Simulation summary

DFT-PBEsol gives RbKMgSnTe4 (P4222) a ΔE vs. I222 order of 50.81 meV/atom and a direction-averaged hole mass m_h (harmonic mean) of 0.738 m_e. MACE-MPA-0+D3(BJ) (machine-learned potential) gives HfNi2Si2Ti (R3m) a K_0 of 169 GPa. SevenNet-0 (machine-learned potential) predicts that SrB2O3F2 (P31m) has a K_0 of 70 GPa. DFT-r2SCAN gives Cd2SnSiAs2Sb2 (P1) a ΔH_f of -0.1 eV/atom. optB88-vdW predicts that Ge4Nb2TiZr3 (Amm2) (+6.75% shear strain between [001] and [010]) has a DOS within ~0.2 eV of E_F of 0.506 states/eV per atom. DFT-PBEsol predicts that Cr2GaZn (I4/mmm) (remark: doubtful) has a DOS within ~0.4 eV of E_F of 0.761 states/eV per atom, a G_Hill of 42.01 GPa, an aggregate Young's modulus Y (VRH) of 110.8 GPa, a highest phonon frequency at q = 0 for the cell used in the calculation of 302.7 cm-1, a maximum spin magnetic moment on a single atom of 1.312 Bohr magnetons and a ν_H of 0.319. DD-r2SCANH gives beta-InSe (P63/mmc) (started as P63/mmc) a calculated minimum vertical band gap of 1.551 eV. In experiments on it, the band gap is 1.34 eV (12 K, photoluminescence). r2SCAN+SOC predicts that Rh7Zn (Fm-3m) has a volume of 14 Å3/atom. DFT-r2SCAN gives D1a Cu4Ti (+3% biaxial strain in the (001) plane) a volume of 12 Å3/atom. DFT-HSE06 predicts that Pd5Ti3 (P4/mmm) has a calculated E_gap of 0.0 eV. DFT (LDA) gives CuNiY (Pmma) a K_0 of 108 GPa. r2SCAN+rVV10 gives Ge3SSe2Te3 (P3m1) a volume of 25 Å3/atom. DFT-PBEsol predicts that HfPbS3 (R-3) (on the lattice of BaHfS3) has a calculated E_gap of 1.2 eV. MS2 predicts that wolframite-type NiMoO4 (P2/c) has a maximum spin magnetic moment on a single atom of 1.644 Bohr magnetons. When NiMoO4 (C2/m) is measured, the ordered moment is 1.62 μB (for Ni, 1.5 K, neutron powder diffraction). PBEsol+SOC predicts that Mn2NiSn3 (Cmmm) has a net magnetic moment μ of 0.9 μB/atom. DFT-HSE06 gives Se4TiW (P2/m) (on the lattice of HfWSe4) a DOS within ~0.2 eV of E_F of 0.472 states/eV per atom.